We ran DFT-r2SCAN on B3 BeTe (+3.38% [110]/[001] shear strain) (remark: without LO-TO splitting) and found that its maximum zone-center phonon frequency (no LO-TO splitting) is 468 1/cm. As measured, BeTe (F-43m) has a highest zone-centre phonon of 461 cm⁻¹ (film, Raman scattering). We ran DFT-r2SCAN on CaSn₂Sb (P4/mmm, No. 123) ((001) in-plane biaxial strain of -1.5%) and found that its lattice constant a is 4.571 Å, its unit-cell parameter c is 5.102 Å, its ρ is 6.219 g/cm^3, its mean nearest-neighbour distance is 3.232 Å, its distance from calcium to the closest atom in its first coordination shell is 3.232 Å and its first-shell Ca bond distance (max.) is 3.425 Å. When Ta₂CN (Cmc2₁, No. 36) is calculated with BLYP, the volume per atom is 11.7 Å³ per atom. When ZnAl2SnO6 (R3) is calculated with MACE-MPA-0 (machine-learned potential), the ΔH_f is -2.37 eV per atom. When WNi4Cu (F-43m) is calculated with DFT-PBEsol, the volume per atom is 11.4 Å³ per atom. When Li3ClBr2 (Imm2) is calculated with DFT-PBEsol, the static ε_r is 4.8. When SiTeS (I2₁2₁2₁, No. 24) is calculated with DFT-r2SCAN, the v_L (polycrystal) is 3.543 km/s, the isotropic aggregate V_S is 2.148 km/s and the Debye temperature Θ_D from the average sound velocity is 230.9 K. When Ni8LiCu3 (P-3m1) is calculated with mBEEF (remark: doubtful: it includes the strain energy of another functional's geometry), the Ni₂Cu–Ni₂Li mixing energy (P3̄m1 endmembers as reference) is -38.56 meV/atom. We ran MACE-MPA-0 (machine-learned potential) on BSi₂P (I4̄2d, No. 122) and found that its c44 is 74.59 GPa, its Poisson's ratio (Hill) is 0.282, its H_V (empirical estimate) is 8.848 GPa, its v_L (polycrystal) is 8.445 km/s, its isotropic aggregate V_S is 4.653 km/s and its Debye temperature Θ_D from the average sound velocity is 625.6 K. We ran DFT-HSE06 on Y₆WO₁₂ (R3̄, No. 148) (ε_[0001] = -1.2%, uniaxial) and found that its volume per atom is 13.4 Å³ per atom. Experiment gives unstrained Y6WO12 (R-3) a volume of 13.45 Å³/atom (diffraction). When NaSbTe₂ (R3̄m, No. 166) is calculated with DFT-r2SCAN, the ΔH_f is -0.54 eV per atom. When HfPtGe2 (P4/nmm) is calculated with DFT-r2SCAN, the ρ is 12.64 g/cm^3, the mean nearest-neighbour distance is 2.702 Å, the lattice constant a is 3.885 Å, the unit-cell parameter c is 9.031 Å and the Pt-site bond length averaged over the 4 nearest neighbours is 2.623 Å.